Computed values

As measured, unstrained SnSe2 (1T layered hexagonal (trigonal), P-3m1) has a band gap of 1.0 eV (optical absorption).
Q: What does DD-r2SCANH give for 1T-SnSe2 [P-3m1] (+1.5% shear strain between [11-20] and [1-100])?
A: The computed band gap is 1.52 eV.

Q: What does r2SCAN+rVV10 give for TiAgIn [P63/mmc]?
A: The computed band gap is 0.00 eV.

In the lab, Mg2PN3 (Cmc21) shows an optical gap of 5.0 eV (at an unstated temperature, by diffuse reflectance spectroscopy).
Task: estimate the HSE06 result for Mg2PN3 [Cmc21, no. 36].
Answer: computed band gap 5.08 eV

Q: What does HSE06 give for Ag3AuTeSe [R3, no. 146] ((0001) plane strained biaxially by -1.6%)?
A: The computed band gap is 0.89 eV.

Task: estimate the LDA result for aluminum monoxide [I4/mmm, no. 139].
Answer: computed band gap 2.62 eV

Q: What does PBEsol give for Y2MgAl [P4/mmm, no. 123]?
A: The computed band gap is 0.00 eV.

Q: What does r2SCANh give for zinc metagermanate [Amm2, no. 38]?
A: The computed band gap is 2.90 eV.

Q: What does GW (G0W0 from r2SCAN) give for layered alpha-lithium aluminate?
A: The computed band gap is 9.60 eV.

Q: What does PBEsol give for ZnRh2 [Fd-3m, no. 227] (using the MgRh2 cell parameters)?
A: The computed band gap is 0.00 eV.

Task: estimate the HSE06 result for Sc5Co4Ni [P4/mmm] (+2.4% uniaxial strain along [100]).
Answer: computed band gap 0.00 eV

Q: What does GFN1-xTB (tight binding) give for B2PAs [P-4m2, no. 115] (external pressure of 4 GPa)?
A: The computed band gap is 1.56 eV.

Task: estimate the DD-r2SCANH result for Na3AuS2 [R-3c, no. 167].
Answer: computed band gap 4.44 eV

Q: What does HSE06 give for ordered Ga0.5Al0.5BSb2 [Pmm2, no. 25]?
A: The computed band gap is 0.53 eV.

Task: estimate the r²SCAN result for B5P3AsSb [R3m] (+3.6% shear strain between [1-100] and [0001]) (remark: doubtful: the gap is so narrow that the bands may be crossed or inverted).
Answer: computed band gap 0.12 eV

Experimentally, GaTe (P63/mmc) has a smallest direct gap of 1.45 eV (film, optical transmission).
Task: estimate the LDA result for hexagonal gallium telluride (under uniaxial strain of +2.4% in the [1-100] direction, other dimensions fixed) (remark: doubtful: the gap is so narrow that the bands may be crossed or inverted).
Answer: computed band gap 0.12 eV

Q: What does HSE06 give for Cd2BeSSe2 [P3m1, no. 156]?
A: The computed band gap is 1.98 eV.